[r2SCAN+U+rVV10] MgNi2O4 (I41/amd): density = 4.94 g/cm³, energy above competing phases = 44 meV/atom
[r²SCAN] ZrPdSi (Pnma): mean energy of a set of vacancies = 2.50 eV
[r²SCAN] Nb3C (Pmmn), B at an interstitial site: binding energy of one added B atom = -0.10 eV, volume that one added B atom takes up = 8.9 Å³, change of the cell's net moment with one B atom added = 0.00 μB
[PBEsol] Sc2Zr3Ge4 (P21/c): magnetic moment = 0.00 μB per atom
[r²SCAN] Cs2S2O6 (P63mc): calculated least direct gap = 6.13 eV
[r2SCAN+U] olivine Mn2GeO4: elongation of the equilibrium shape = 1.07, flatness of the equilibrium shape = 1.271, share of the equilibrium shape on its main form of face = 25 %, mean surface energy of the equilibrium shape = 0.98 J/m², formation energy of a 5 nm particle = -1.916 eV per atom, sphericity of the equilibrium shape = 0.94
[r²SCAN] Y3TlN(211) surface (Pm-3m): surface energy = 1.39 J/m²
[B3LYP] Zn16Ga7BO16N8 (Pm): calculated band gap with spin-orbit coupling = 2.96 eV, density = 5.62 g/cm³, energy above competing phases = 53 meV/atom
[r2SCAN+rVV10] La5Pb2Sn2 (Cmce): formation energy = -0.89 eV per atom
[PBEsol] Sc3S2 (R-3m): formation energy = -1.60 eV per atom
[r2SCAN+rVV10] ordered Ta0.5Nb1.5Se (C2/m): energy of the cheapest swap of two unlike atoms = -0.05 eV
[r²SCAN] Hf4AlN2 (Cmcm): density = 12.07 g/cm³, energy above competing phases = 71 meV/atom, cohesive energy = 6.74 eV/atom, states at Fermi level = 0.35 per eV per atom
[HSE06] BaYCuTe3 (Cmcm): calculated least direct gap = 1.52 eV
[r²SCAN] Sr2BiVO6(010) surface (Cmc21): surface energy = 0.58 J/m²
[HSE06] PbMo2O5(SeO3)2 (P-1): volume = 16.2 Å³ per atom; vs experiment: volume = 14.79 Å³/atom (200 K, diffraction)
[r²SCAN] LaMg6Ge2 (P-3m1): formation energy = -0.25 eV per atom